| Compound | Symmetry | System | lab value | Method | Remark | Cell volume per atom [Å3/atom] |
|---|---|---|---|---|---|---|
| ScInSe2 | Cm | - | - | MACE-MPA-0 (machine-learned potential) | - | 26.0 |
| tetragonal CoGa₂Se₄ | I4̄2m | - | - | r2SCAN | - | 23.8 |
| orthorhombic CaAg₃Ga₂ | Cmmm | -1% biaxial strain in the (001) plane | - | rev-vdW-DF2 | - | 19.6 |
| monoclinic Li₂ZnSnS₂Se₂ | C2 | - | - | ωB97X | - | 23.0 |
| rhombohedral Pb₅Sn₃Se₈ | R3̄m | - | - | PET-OMat-S (machine-learned potential) | - | 29.2 |
| delta-AuSn | P6₃/mmc | +1.2% biaxial strain in the (0001) plane | unstrained AuSn (P63/mmc): volume = 22.35 Å³/atom (diffraction) | r2SCAN | - | 23.3 |
| monoclinic BeCu₂BrCl₃ | Cm | - | - | BEEF-vdW | - | 22.5 |
| tetragonal Y₃Co₂Ga | P4/mmm | - | - | PBEsol | - | 19.4 |
| tetragonal Ti₂Nb₂C₃ | I4/mmm | - | - | r2SCAN | - | 12.2 |
| MnP-type nickel monosilicide | - | - | volume = 12.09 Å³/atom (diffraction) | SOGGA | - | 11.7 |
| BaPdGe3 | I4mm | -3% uniaxial strain along [110] | - | r2SCAN | - | 21.6 |
| rhombohedral potassium hexafluorotantalate (KTaF₆) | R3̄ | - | - | LDA | - | 21.8 |
| cubic Mn₂OsSi | F4̄3m | - | - | HISS | not the ground state | 13.7 |
| trigonal InAl₂PSb₂ | P3m1 | - | - | PBEsol | - | 27.8 |
| hexagonal Lu₂CN₂O₂ | P6₃/mmc | - | - | PBEsol | - | 13.0 |
| orthorhombic WGe₅C₆ | C222 | - | - | r2SCAN+SOC | - | 12.4 |
| cubic Sc₃ZnS | Pm3̄m | - | - | HSE06 | - | 21.7 |
| cubic W₆IrAl | Pm3̄ | - | - | HSE06 | - | 15.4 |
| orthorhombic PbSi₃CGe₃ | Pmm2 | - | - | MACE-MPA-0 (machine-learned potential) | - | 20.8 |
| Nb2Ni | I4/mcm | - | - | PBEsol | - | 15.2 |
| hexagonal YHfB₄ | P6/mmm | 2 + 2 superlattice | - | rMS-RPBEl | - | 11.0 |
| ZrFeRhGa | F-43m | at 6 GPa | - | PBEsol | - | 13.9 |
| tetragonal LuCoPO | P4/nmm | -0.75% biaxial strain in the (001) plane | - | HSE06 | - | 13.7 |
| tetragonal HfTaIn₄ | P4/mmm | - | - | HISS+SOC | - | 22.1 |
| high-temperature Ru₂Ge₃ | - | at 3 GPa | Ru2Ge3 (P-4c2) at ambient pressure: volume = 14.76 Å³/atom (diffraction) | HSE06 | - | 14.8 |
| rhombohedral PbCdSTe | R3m | - | - | r2SCAN | - | 32.9 |
| monoclinic NiPt₂Au₉ | C2/m | - | - | HSE06 | - | 16.6 |
| tetragonal tungsten trioxide (WO₃) | P4̄2₁m | -0.75% biaxial strain in the (100) plane | unstrained WO3 (P21/c): volume = 13.22 Å³/atom (diffraction) | PBEsol | - | 13.8 |
| rhombohedral Ca₂Rh₃Cu | R3̄m | - | - | PBEsol | - | 16.9 |
| tetragonal InB₃As₄ | P4̄m2 | - | - | PBEsol | - | 16.5 |
| 2H-ScCuO₂ | P6₃/mmc | - | volume = 12.78 Å³/atom (200 K, diffraction) | PET-OMAD-S (machine-learned potential) | - | 12.6 |
| trigonal HgMg₃Se₃Te | P3m1 | +2.4% biaxial strain in the (11-20) plane | - | r2SCAN+D3(BJ)-ATM | - | 28.9 |